First-principles data

Formula	Space group	Case	Method	Remark	Result	expt.
DyCu2Si2 (dysprosium copper silicide)	I4/mmm, No. 139	-	DFT-HSE06	-	density of states within about 0.2 eV of the Fermi level 0.879 states/eV per atom; spin polarisation near the Fermi level -75.47 %; largest spin moment on one atom 4.750 μB	ordered moment 8.2 μB (for Dy, neutron powder diffraction)
Nb-Pd compound Nb2Pd	Fmmm, No. 69	(100) facet, thickness t = 7.2 Å	DFT-r2SCAN	-	density of states within about 0.2 eV of the Fermi level 0.931 states/eV per atom	-
Ni-Cu compound Ni3Cu4	C2/m, No. 12	(100) facet, thickness t = 16.1 Å	r2SCAN+rVV10	-	density of states within about 0.2 eV of the Fermi level 0.737 states/eV per atom; spin polarisation near the Fermi level -49.88 %; largest spin moment on one atom 0.799 μB	-
SrRuP (strontium ruthenium phosphide)	P4/nmm, No. 129	(100) facet, thickness t = 6.0 Å	DFT-HSE06	-	density of states within about 0.2 eV of the Fermi level 0.540 states/eV per atom	-
Pd2NiAu3Sn6	C2/m	(110) surface, 8.1 Å film	DFT-HSE06	-	density of states within about 0.2 eV of the Fermi level 0.419 states/eV per atom	-
Ca-Y-Rh compound CaYRh2	P4/mmm, No. 123	(110) facet, thickness t = 7.1 Å	DFT-PBEsol	-	density of states within about 0.2 eV of the Fermi level 0.704 states/eV per atom	-
Sn(110) slab	Pa-3, No. 205	thickness t = 8.5 Å	BEEF-vdW	-	density of states within about 0.2 eV of the Fermi level 0.533 states/eV per atom	-
YMnC2	P63/mmc	-	DFT-r2SCAN	-	density of states within about 0.2 eV of the Fermi level 0.322 states/eV per atom; spin polarisation near the Fermi level 23.19 %; largest spin moment on one atom 2.807 μB	-
Ti3GaO (titanium gallium oxide)	Cmcm, No. 63	(110) facet, thickness t = 11.8 Å	DFT-r2SCAN	-	density of states within about 0.2 eV of the Fermi level 0.800 states/eV per atom	-
Y-Pd-Ga compound Y2PdGa	Fm-3m, No. 225	(110) facet, thickness t = 7.4 Å	r2SCAN+D3(BJ)-ATM	-	density of states within about 0.2 eV of the Fermi level 0.706 states/eV per atom	-
C4Mo2SiTi	P3m1, No. 156	-	r2SCAN+SOC	-	density of states within about 0.2 eV of the Fermi level 0.235 states/eV per atom	-
Ca-Cu-Cd compound CaCu9Cd2	P4/mbm, No. 127	(100) facet, thickness t = 8.3 Å	HISS	-	density of states within about 0.2 eV of the Fermi level 0.267 states/eV per atom	-
Hf2NiP (hafnium nickel phosphide)	P21/m, No. 11	(010) facet, thickness t = 5.3 Å	DFT-PBEsol	-	density of states within about 0.2 eV of the Fermi level 1.066 states/eV per atom	-
Ti-Ag compound Ti2Ag	I4/mmm, No. 139	-	DFT (LDA)	-	density of states within about 0.2 eV of the Fermi level 0.739 states/eV per atom; mean Fermi velocity 3.247 10⁵ m/s	-
KTiS2	R3m	(11-20) surface, 5.3 Å film	r2SCAN+D3(BJ)	-	density of states within about 0.2 eV of the Fermi level 0.286 states/eV per atom	-
AlB2 (aluminum boride)	-	(10-11)-oriented film, ~10 Å thick, outermost Al replaced by In	DFT-PBEsol	-	density of states within about 0.2 eV of the Fermi level 0.143 states/eV per atom	-
Hf2In4Ga	P4/mbm	(100) surface, 10.0 Å film	DFT-PBEsol	-	density of states within about 0.2 eV of the Fermi level 0.807 states/eV per atom	-
Zr3Ta2C5 (zirconium tantalum carbide)	-	(100)-oriented film, parent-cubic {211} orientation, thickness of about 14 Å, with replacement of the outermost tantalum by molybdenum	DFT-r2SCAN	-	density of states within about 0.2 eV of the Fermi level 0.320 states/eV per atom	-
BaCaSb (barium calcium antimonide)	P4/nmm, No. 129	(001) facet, thickness t = 17.6 Å	DFT (LDA)	-	density of states within about 0.2 eV of the Fermi level 1.503 states/eV per atom	-
Sc-Ti-Ir compound Sc3TiIr4	P4/mmm, No. 123	(110) facet, thickness t = 6.6 Å	r2SCAN+SOC	doubtful	density of states within about 0.2 eV of the Fermi level 0.663 states/eV per atom	-
Ca-Cu-Ga compound Ca2Cu2Ga	Immm, No. 71	(100) facet, thickness t = 8.5 Å	DFT-r2SCAN	doubtful	density of states within about 0.2 eV of the Fermi level 0.441 states/eV per atom	-
Nb-Mn-Ru-Ir compound NbMnRuIr	F-43m, No. 216	(110) facet, thickness t = 8.7 Å	DFT-HSE06	-	density of states within about 0.2 eV of the Fermi level 0.471 states/eV per atom; spin polarisation near the Fermi level -5.19 %; largest spin moment on one atom 4.372 μB	-
Sc-Zn compound Sc2Zn	I4/mmm, No. 139	(100) facet, thickness t = 9.8 Å	DFT-PBEsol	-	density of states within about 0.2 eV of the Fermi level 1.350 states/eV per atom	-
Co2NiSi3 (cobalt nickel silicide)	P-3m1, No. 164	-	DFT-r2SCAN	-	density of states within about 0.2 eV of the Fermi level 0.424 states/eV per atom	-
Pd-Ag-Bi compound Pd6Ag5Bi	Cmmm, No. 65	(010) facet, thickness t = 18.7 Å	HSEsol	-	density of states within about 0.2 eV of the Fermi level 0.243 states/eV per atom	-
Hf3Fe2Cu	P4/mmm	(110) surface, 4.4 Å film	DFT-PBEsol	doubtful	density of states within about 0.2 eV of the Fermi level 0.840 states/eV per atom	-
Mo2Co3Si4	Imm2	(100) surface, 7.7 Å film	DFT-r2SCAN	-	density of states within about 0.2 eV of the Fermi level 0.383 states/eV per atom	-
RhPtPd4	-	(001) film, about 13 Å thick (on the ordered crystal's own axes)	DFT-PBEsol	-	density of states within about 0.2 eV of the Fermi level 2.187 states/eV per atom	-
TaWGe (tantalum tungsten germanide)	P-62m, No. 189	-	r2SCAN+SOC	-	density of states within about 0.2 eV of the Fermi level 0.314 states/eV per atom	-
Sr3Au4Al2	C2/m	-	DFT-HSE06	-	density of states within about 0.2 eV of the Fermi level 0.464 states/eV per atom	-
YCo2Ge2	P4/nmm	(100) surface, 8.0 Å film	r2SCAN+rVV10	-	density of states within about 0.2 eV of the Fermi level 0.648 states/eV per atom	-
Hf3Te2	I4/mmm	-	r2SCAN+rVV10	-	density of states within about 0.2 eV of the Fermi level 0.432 states/eV per atom	-